DFT results

HISS gives the (10-10) surface of ScCu3Ga2 in P63/mmc (7.2 Å film) a density of states N(E) averaged over approximately E_F ± 0.2 eV of 0.368 states/eV per atom.

Experimentally, TiSi (Pnma) has a = 6.55, b = 3.64, c = 4.99 Å (published cell of synthetic TiSi, on the paper's own axes) and a density of 4.34 g/cm³ (orthorhombic, printed as specific gravity). r²SCAN gives FeB-type TiSi in Pnma a lattice constant a of 6.504 Å, a b-axis lattice constant of 3.635 Å, a lattice constant c of 4.987 Å, a calculated density of 4.279 g/cc, an average nearest-neighbor distance of 2.476 Å and a shortest interatomic distance of 2.390 Å.

r²SCAN predicts that ordered Sn₀.₂₅Ge₀.₇₅ in R3m has an enthalpy of formation of 0.05 eV per atom.

LDA predicts that ordered TiTe₂.₅Se₀.₅ in Pm (remark: doubtful: it includes the strain energy of another functional's geometry) has an enthalpy of mixing ΔH_mix from the P21/m end members TiSe₃ and TiTe₃ of -7.049 meV/atom.

rev-vdW-DF2 gives a 2D sheet of TaSn₃SSe₇ in Pm (2 layers) a density of states N(E) averaged over approximately E_F ± 0.2 eV of 0.158 states/eV per atom.

r²SCAN predicts that a V(Sb) (q = 0) center in ordered AlP₀.₃₇₅As₀.₅Sb₀.₁₂₅ in Pm (64-atom cell, from the pure elements) has a formation energy of 2.77 eV.

PBEsol predicts that a Ni(Cu) center in chalcopyrite CuAlTe₂ (1 in 8) (remark: doubtful) has a substitution energy E_sub of 0.61 eV.

r2SCAN+SOC predicts that a Pt(Ag) center (13-fold site) in Ag₂Cu in P4/nmm (1 in 16) has a density of states N(E) averaged over approximately E_F ± 0.4 eV of 0.277 states/eV per atom.

r²SCAN gives a neutral As vacancy (site 3 of 3) in La2Ni3AuAs4 in P-4m2 (40-atom cell) a density of states N(E) averaged over approximately E_F ± 0.4 eV of 0.456 states/eV per atom.

HSE06 predicts that a (101̄1)-oriented surface of HgAs₂ in P3̄m1 (5.6 Å film) (remark: doubtful: it includes the strain energy of another functional's geometry) has a γ_surf of 0.18 J/m2.

PBEsol gives a (001)-oriented surface of MnFeGe in Pnma (11.2 Å film) a net spin moment of 1.71 Bohr magnetons per atom.

BEEF-vdW predicts that MoRh7 in Fm-3m has a density of states N(E) averaged over approximately E_F ± 0.4 eV of 1.196 states/eV per atom.